DFT results

EuZrSe₃ (Pnma, #62) | PBE+U | formation energy per atom -1.89 eV/atom
rock-salt TaC | DFT (r2SCAN) (remark: without LO-TO splitting) | highest Γ-point phonon frequency 535 cm⁻¹
CoNi (Pm3̄m, #221) | DFT (PBEsol) | volumetric mass density 9.284 g/cm^3 | nearest-neighbor distance averaged over all atoms 2.391 Å | cell length a 2.761 Å | minimum nearest-neighbour distance for Ni 2.391 Å
Li₂W₂O₇ (P1̄, #2), under biaxial strain of -2% in the (001) plane | DFT (r2SCAN) | electron effective mass m* 3.55 m_0
MoSbI (P6̄m2, #187) | DFT-LDA | DOS near E_F (about ±0.2 eV) 1.077 states/eV per atom
FeCo2Ni (P2/m) | DFT (PBEsol) | formation energy per atom 0.00 eV/atom
ZnTe, under biaxial strain of +2% in the (001) plane | DFT (PBE) (remark: doubtful) | static dielectric constant ε_0 12.6 [experiment: unstrained ZnTe (zincblende, F-43m): static permittivity 10.1 (single crystal, clamped)]
TiSn₃S₈ (R3̄m, #166) | PET-OMat-S (machine-learned potential) | elastic constant C44 24.40 GPa | VRH Poisson's ratio 0.224 | longitudinal sound speed in the polycrystalline material 4.285 km s⁻¹ | aggregate shear-wave velocity V_S 2.556 km s⁻¹ | Debye temperature from elastic constants 294.5 K
PtCo₃SiGe₃ (Pm, #6) | MACE-MPA-0 (machine-learned potential) | volume 13.7 Å3/atom
In₂GaAlO₆ (R3, #146), 10 GPa | PBE0 | computed smallest valence-to-conduction band gap at the same k-point 4.651 eV
rutile-type SiO₂, +3% [110] uniaxial strain | DFT (PBEsol) | cell length a 4.263 Å | cell length c 2.662 Å | volumetric mass density 4.126 g/cm^3 | nearest-neighbor distance averaged over all atoms 1.765 Å | minimum first-shell distance around Si 1.757 Å | longest Si bond length in the first coordination shell 1.882 Å [experiment: unstrained SiO2 (P42/mnm): a = 4.179, c = 2.665 Å (powder); unstrained SiO2 (stishovite, P42/mnm): density 4.291 g/cm³ (296 K, X-ray diffraction)]
Sr₂ZrTiO₆ (I4/m, #87), under biaxial strain of -0.75% in the (100) plane | rigid-ion Morse (force field) | volume 13.0 Å3/atom
CdMgSe₂ (Cm, #8) | DFT (PBEsol) | formation energy per atom -0.88 eV/atom
TaW₄N₅ (P6̄m2, #187) | DFT (PBE) (remark: doubtful: it includes the strain energy of another functional's geometry) | formation energy per atom -0.28 eV/atom
WMoN2 (P-3m1), +3.6% biaxial strain in the (0001) plane | DFT (r2SCAN) | DOS near E_F (about ±0.2 eV) 0.433 states/eV per atom | average band velocity magnitude at E_F 7.159 10⁵ m/s
B₆N₅P (Cm, #8), +2.4% biaxial (001) strain at constant perpendicular cell length | GFN1-xTB (tight binding) (remark: doubtful) | electron effective mass m* 2.17 m_0
Na₄H₃F (Pm3̄m, #221), -0.5% [110] uniaxial strain | rev-vdW-DF2 | volume 13.6 Å3/atom
AlAs (P63mc), on the lattice of AlP | DFT (PBEsol) | lowest ω_opt(Γ) (< 0 if imaginary) 44.95 cm⁻¹ | mean clamped-ion dielectric constant 9.184 | zero-frequency electronic refractive index (directional average) 3.031 | extraordinary minus ordinary refractive index 0.072 [experiment: unstrained AlAs (sphalerite, F-43m): refractive index 3.2 (at 540 nm); unstrained AlAs (zinc-blende, F-43m): electronic permittivity 8.2]
MgZnGeSiO6 (R3) | GW (G0W0@PBE) | computed smallest valence-to-conduction band gap at the same k-point 5.588 eV
GeSiO₄ (Cmmm, #65) | rigid-ion Morse (force field) (remark: without LO-TO splitting) | highest Γ-point phonon frequency 1003 cm⁻¹
InGaAlP₃ (Cm, #8) | DFT (PBEsol) | volume 21.8 Å3/atom
CuAuZn2Ge2 (R3m), -1% uniaxial strain along [0001] | optB88-vdW | DOS near E_F (about ±0.2 eV) 0.302 states/eV per atom
Ti₃Co₃Ge₂Si (P6̄, #174) | MACE-MPA-0 (machine-learned potential) | lowest ω_opt(Γ) (< 0 if imaginary) 83.86 cm⁻¹
Sc₂In₂AlN₅ (C2/m, #12) | DFT (PBE) | computed smallest valence-to-conduction band gap at the same k-point 1.648 eV